DFT results

Mg₃ZnO₄ in Cmmm; LDA (VWN) (remark: doubtful: it includes the strain energy of another functional's geometry); energy per atom referenced to the R3̄m structure -2.98 meV atom⁻¹
HfSSe, sheet, +1.6% biaxial strain in its plane; DFT-LDA; energy relative to the unstrained structure 5.130 meV atom⁻¹; average in-plane stress (tensile positive) 1.441 N/m
Ga5AlAs6 in P3m1; PET-OMAD-S (machine-learned potential); V/N 22.8 Å^3/atom
MnFe5Co in Cm, +0.5% biaxial strain in the (100) plane; SevenNet-l3i5 (machine-learned potential); V/N 11.5 Å^3/atom
silica in Pna2₁; RPBE (remark: doubtful: it includes the strain energy of another functional's geometry); formation energy per atom -2.67 eV atom⁻¹ [measured: SiO2 (c II, P3121): formation enthalpy = -910.7 kJ/mol (298.15 K, crystalline form stable below 848 K)]
rock salt sodium hydride, +1.2% uniaxial strain along [001]; DFT-LDA; energy relative to the unstrained structure 0.296 meV atom⁻¹; applied uniaxial stress (σ > 0 for tension) 0.605 GPa
PdTl₂Si₂ in P3̄m1; r2SCAN meta-GGA (remark: doubtful: it includes the strain energy of another functional's geometry); formation energy per atom 0.19 eV atom⁻¹
FeCuSi₂ in Pmn2₁; DFT-LDA (remark: doubtful: it includes the strain energy of another functional's geometry); formation energy per atom -0.20 eV atom⁻¹
Al₅NP₄ in Imm2, -0.8% uniaxial strain along [010]; DFT (PBE); CBM effective mass 0.45 m_e
VHf2NbC4 in Pmmm, -3% biaxial strain in the (001) plane; TPSS; mean density of states in a window of roughly ±0.2 eV centred on E_F 0.358 states/eV per atom
Pb₂FeNbO₆ in P4/mmm, -2% uniaxial strain along [001]; DFT (PBE) (remark: not the ground state); V/N 12.9 Å^3/atom
Cd4MgS3Te2 in I4mm; DFT-LDA; mean density of states in a window of roughly ±0.2 eV centred on E_F 0.135 states/eV per atom
manganese sulfide in P6₃/mmc, -2.4% uniaxial strain along [11-20]; SCAN; magnetic moment 0.00 Bohr magnetons per atom
Zn2SeTe in P3m1, at 8 GPa; HSE06@PBE; computed direct gap E_g,dir 1.604 eV [measured: ZnSe0.5Te0.5 (alloy, F-43m) at ambient pressure: band gap = 2.3 eV]
RbLiH2 in P4/mmm; PBE+SOC; formation energy per atom -0.09 eV atom⁻¹
LiPNF in R3m, on the lattice of LiAsNF; PBE+D3(BJ); CBM effective mass 0.53 m_e
InGaAlN₃ in Cc; PBE+D3(BJ); computed energy band gap 1.77 eV
Re₃Mn₃In₂C₂ in P4̄m2; DFT (PBEsol) (remark: not the ground state); magnetic moment 0.64 Bohr magnetons per atom
TlInS2-III in P63/mmc; optB88-vdW; computed direct gap E_g,dir 1.243 eV [measured: TlInS2 (layered, C2/c): smallest direct gap = 2.58 eV (10 K, absorption and reflection spectroscopy)]
Pd₈Ge₃Si in P6̄m2; r2SCAN meta-GGA; mean density of states in a window of roughly ±0.4 eV centred on E_F 0.423 states/eV per atom
Be₂Zn₂SeSTe₂ in P3m1; PET-OMat-S (machine-learned potential); lowest zone-center optical phonon frequency (negative if imaginary) 37.44 cm⁻¹
HfNb in Pm3̄m; DFT (PBE) (remark: doubtful: it includes the strain energy of another functional's geometry); energy per atom referenced to the C2/m structure -52.13 meV atom⁻¹
CsLiNb2O6 in P4/mmm; DFT (PBEsol); bulk elastic modulus 186 GPa
WNb₃ in P4/mmm, +1.6% biaxial strain in the (100) plane; DFT (PBEsol) (remark: without LO-TO splitting); highest Γ-point phonon frequency 242 cm⁻¹
Sn₂As₂O₇ in P2₁/c; DFT (PBEsol); average nearest-neighbor distance at the 4-coordinate As site 1.708 Å
ScTiN₂ in Pmmn, +2% uniaxial strain along [010], other dimensions held; DFT (PBE); mean density of states in a window of roughly ±0.2 eV centred on E_F 0.319 states/eV per atom; energy relative to the unstrained structure 5.648 meV atom⁻¹; applied uniaxial stress (σ > 0 for tension) 8.525 GPa
SnTiWTe6 in Cm; DFT (PBE); V/N 29.4 Å^3/atom
Sn2HfTiO6 in Amm2, +1.2% uniaxial strain along [001]; LAK; hole effective mass (harmonic mean over directions) 0.529 m_e
ScZrIr₄ in F4̄3m; DFT (PBEsol); V/N 16.4 Å^3/atom
BiMn₂ScO₆ in R3; CHGNet 0.3.0 (machine-learned potential); lowest zone-center optical phonon frequency (negative if imaginary) 103.4 cm⁻¹
FeCoPdNi in Pmmm, +3% biaxial strain in the (100) plane, other dimensions held; DFT (PBE); mean density of states in a window of roughly ±0.2 eV centred on E_F 0.729 states/eV per atom; spin polarisation in the vicinity of the Fermi level -56.74 %; maximum atom-resolved spin moment 2.905 μB
TiZrC₂ in P6₃mc; PET-OMat-S (machine-learned potential) (remark: without LO-TO splitting); highest Γ-point phonon frequency 694 cm⁻¹